Calculated properties

## ZrSSe [P3m1], isolated sheet, 3 layers
r2SCAN+D3(BJ) results
hole effective mass (harmonic mean over directions): 0.243 m_0

## KFe2As2 [I4/mmm], neutral Fe vacancy, 25-atom cell
PBEsol results
average outward relaxation of the first-neighbor shell around the defect: -0.047 Å
largest atomic shift in the host crystal: 0.135 Å

## LiCrO2 [C2/m], neutral Cr-on-Li antisite, 32-atom cell
HSE06 results
remark: doubtful: the moment doesn't fit the electron count, so bands are partly filled on this k-mesh
computed maximum gap around the Fermi energy: 1.742 eV
computed occupied-unoccupied gap: 0.000 eV
total magnetic moment per cell: 4 μ_B
largest local magnetic moment (spin contribution): 3.670 μ_B

## delafossite LaCuO₂ [R3̄m]
r2SCAN results
lattice parameter along the a axis: 3.845 Å
c-axis lattice parameter: 16.94 Å
calculated density: 5.383 g/cm^3
average nearest-neighbor distance ⟨d_NN⟩: 1.964 Å
shortest nearest-neighbor distance: 1.804 Å
experimental value: a = 3.83, c = 17.1 Å (diffraction)